First-principles data

Q: What does HISS give for F6 Hf1 Mn1 (space group P-1) (remark: doubtful)?
A: The magnetic moment is 0.0 μB/atom.

Task: estimate the rVV10 result for Mg2BrI3 (space group Pm) (+3% uniaxial strain along [010], other dimensions held) (remark: without LO-TO splitting).
Answer: highest zone-center phonon 251 cm-1

Q: What does r²SCAN give for Pb1 S2 Se2 Sn3 (space group Cmmm)?
A: The density is 6.156 g/cm³, the mean distance to the nearest neighbour is 2.961 Å, the lattice constant a is 8.435 Å, the lattice constant b is 11.90 Å, the lattice constant c is 4.220 Å and the mean distance from Se to its 6 nearest neighbours is 2.981 Å.

Measurements on LiMgN (alloy, Fm-3m) find a band gap of 3.3 eV.
Task: estimate the WC result for alpha-lithium magnesium nitride (space group F-43m).
Answer: computed band gap 2.4 eV

Q: What does r²SCAN give for P2Te2SeS (space group P-1)?
A: The computed band gap is 1.3 eV.

Task: estimate the HSE result for Ca2NiPt3 (space group R-3m).
Answer: computed band gap 0.0 eV

Task: estimate the GGA-PBEsol result for Al1 Co2 Si2 (space group P-3m1).
Answer: lowest optical phonon at the zone centre (negative if imaginary) 215.0 cm⁻¹

Q: What does GGA-PBEsol give for Ca4 F4 S1 Se1 (space group Cmmm)?
A: The formation energy is -3.1 eV/atom.